DFT results

| Crystal | Space group | System | experimental value | Method | Remark | Result |
|---|---|---|---|---|---|---|
| TiMoCAs | No. 186 | - | - | HSE06 | - | calculated band gap 0.0 eV |
| AgPN2 | No. 122 | - | - | PBEsol | - | lowest optical phonon at the zone centre (negative if imaginary) 95.07 cm⁻¹; mean electronic relative permittivity 6.154; long-wavelength refractive index (mean over directions) 2.481; birefringence (extraordinary less ordinary index) -0.065 |
| L10 iron platinum | - | pressure: 12 GPa | FePt (P4/mmm) at ambient pressure: net moment = 1.7 μB/atom | LDA | - | net magnetic moment 1.5 μB/atom |
| MgSr2Al7 | No. 115 | - | - | r2SCAN | doubtful | density of states within about 0.2 eV of the Fermi level 0.238 states/eV per atom |
| Mg2NbO3 | No. 12 | - | - | PBEsol | - | mean distance from the Nb site to its 6 nearest neighbours 2.278 Å |
| lithium metathioborate | No. 122 | - | - | PBEsol | without LO-TO splitting | highest zone-center phonon frequency 694 cm-1 |
| PdBaAs | No. 187 | - | - | LDA | - | formation energy -0.9 eV/atom |
| AlRuGa | No. 63 | - | - | MACE-MPA-0 (machine-learned potential) | without LO-TO splitting | highest zone-center phonon frequency 335 cm-1 |
| Ta2NbRu3Ni3Cu3 | No. 2 | - | - | r2SCAN | - | formation energy -0.2 eV/atom |
| Sn3Ge4C3 | Cm | - | - | r2SCAN | - | volume 18 Å³/atom |
| CsRbLi2HfSe4 | No. 3 | - | - | r2SCAN | - | lowest optical phonon at the zone centre (negative if imaginary) 23.80 cm⁻¹ |
| gallium | No. 63 | pressure: 3 GPa | - | mTASK | - | density of states within about 0.2 eV of the Fermi level 0.305 states/eV per atom; mean Fermi velocity 16.58 10⁵ m/s |
| gallium nitride | No. 160 | - | GaN (F-43m): highest zone-centre phonon = 552 cm⁻¹ | PBEsol | without LO-TO splitting | highest zone-center phonon frequency 703 cm-1 |
| CaPbCl4 | No. 123 | - | - | rSCAN | - | calculated band gap 3.7 eV |
| Sr3Sc2Ag2O5Se2 | No. 139 | - | - | PBEsol | without LO-TO splitting | highest zone-center phonon frequency 744 cm-1 |
| Bi3SbSeTe5 | Cm | - | - | SevenNet-0+D3(BJ) (machine-learned potential) | - | bulk modulus 40 GPa |